formula; space group; case; theory; volume [Å³/atom]; measured
Ta2Ge; Pnma; -; r2SCAN; 16.8; -
NdCu4Ag; F-43m, #216; -; r2SCAN; 15.4; -
ZrB; R-3m, #166; -; r2SCAN+D4; 13.8; -
Mg2Si; Fm-3m, #225; -; PBEsol; 21.1; volume = 21.34 Å³/atom (diffraction)
HfCoP; Pnma, #62; -; PBEsol; 13.2; -
ordered Ba0.5Sr0.5TiO3; P4/mmm, #123; -; r2SCAN; 12.3; -
Ni2V4O9; P-1, #2; -; HSE06; 9.9; -
CaW3O9; P21/m, #11; -; r2SCAN+U; 12.5; -
Co6Al19; C2/m; -; revTPSS; 14.1; -
Nb5CuSn3; P63/mcm, #193; -; r2SCAN+rVV10; 18.2; -
InMo3Te3; P63/m, #176; -; r2SCAN+rVV10; 25.3; -
ordered Mg0.2Zn0.8Se; I-4, #82; -; r2SCAN; 23.4; -
CoPd; Cmcm, #63; -; r2SCAN; 13.1; -
Ta54C; P4/mmm, #123; spin-unpolarized; r2SCAN; 17.8; -
AgSb2; C2/c; -; r2SCAN; 27.9; -
Ti2Cr3Si; P63/mmc, #194; -; r2SCAN; 13.2; -